Lu6NbO12 (space group R-3) | MS-PBEl | cell volume per atom 13.0 Å3/atom
FeCrV4 (space group P4/mmm) | r2SCAN meta-GGA | density ρ 7.045 g cm⁻³ | mean nearest-neighbor separation 2.491 Å | lattice parameter a 2.888 Å | lattice parameter c 8.807 Å | average Fe-site bond length (8 nearest neighbors) 2.489 Å
HgRb4P2 (space group R-3m) | HSE06 hybrid DFT | bulk modulus B_0 15 GPa
VTi3C2Si2 (space group P3m1), on the lattice of Ti3VC2Ge2 | HSE06 hybrid DFT | D(E) averaged from about 0.2 eV below to about 0.2 eV above E_F 0.452 states/eV per atom
In4Au2Ni (space group R-3m) | optB86b-vdW (remark: doubtful: it includes the strain energy of another functional's geometry) | formation energy per atom -0.15 eV/atom
CdZnMg2O4 (space group I-4) | HSE06+BSE | n(589 nm) with excitonic effects 2.086
MgRb2GeTe4 (space group I-42m) | r2SCAN meta-GGA | cell volume per atom 35.9 Å3/atom
BeSe (space group P4/nmm), +1% uniaxial strain along [100], other dimensions held | DFT-LDA | E_strained − E_unstrained 0.616 meV/atom | σ (uniaxial, tension positive) 1.300 GPa
TaPd (space group P4/nmm), +0.8% uniaxial strain along [100] | DFT (PBEsol) (remark: without LO-TO splitting) | highest-frequency Γ mode without LO–TO splitting 195 cm^-1
Ga2BrCl (space group Amm2) | DFT-LDA | formation energy referenced to the Cmcm phases of GaCl and GaBr 3.795 meV/atom
Cd2GeSiBi4 (space group I-4) | PET-MAD-S 1.6 (machine-learned potential) | modulus of rigidity (Hill average) 16.88 GPa | Young's modulus (Voigt–Reuss–Hill average) 44.47 GPa | C11 55.74 GPa | C12 34.53 GPa | C13 32.59 GPa | C33 54.90 GPa
KBrF6 (space group R-3m) | AM05 | computed E_gap 4.05 eV
Mo2TiTaP4 (space group Amm2) | r²SCAN+SOC | formation energy per atom -0.90 eV/atom
TiMoHf2N2 (space group Amm2) | DFT (PBEsol) (remark: without LO-TO splitting) | highest-frequency Γ mode without LO–TO splitting 624 cm^-1
Zn2BeS3 (space group R3m) | PET-OMat-S+D3(BJ) (machine-learned potential) (remark: without LO-TO splitting) | highest-frequency Γ mode without LO–TO splitting 594 cm^-1
SbNbO4 (space group Cmc21), -1.6% biaxial strain in the (001) plane | DFT (PBEsol) | cell volume per atom 13.6 Å3/atom [expt.: unstrained SbNbO4 (Pna21): volume = 13.47 Å³/atom (diffraction)]
Ca2CdAsSb (space group Cmc21) | r2SCAN meta-GGA | density ρ 4.622 g cm⁻³ | mean nearest-neighbor separation 2.847 Å | lattice parameter a 4.436 Å | lattice constant b 16.57 Å | lattice parameter c 7.610 Å | average Cd-site bond length (4 nearest neighbors) 2.815 Å
Sn3Ge3S2Se2Te2 (space group Cm) | rev-vdW-DF2 | formation energy per atom -0.34 eV/atom
ScKSe2 (space group P-3m1) | RPA@r²SCAN | formation energy per atom -1.84 eV/atom
AuLiC2 (space group P-6m2) | DFT-LDA (remark: without LO-TO splitting) | highest-frequency Γ mode without LO–TO splitting 2052 cm^-1 [expt.: highest zone-centre phonon = 1998 cm⁻¹ (Raman)]
ScAl4P5 (space group I-4) | GFN1-xTB (tight binding) | bulk modulus B_0 71 GPa
LaTaO4 (space group Cmc21), +1.5% biaxial strain in the (100) plane | DFT (PBEsol) | E_strained − E_unstrained 3.926 meV/atom | direction-averaged in-plane stress σ_ip (positive for tension) 3.041 GPa
AuKS3 (space group C2/c) | RPA@r²SCAN | formation energy per atom -0.55 eV/atom
Cd3MgSeSTe2 (space group Pm) | MACE-MPA-0 (machine-learned potential) (remark: without LO-TO splitting) | highest-frequency Γ mode without LO–TO splitting 273 cm^-1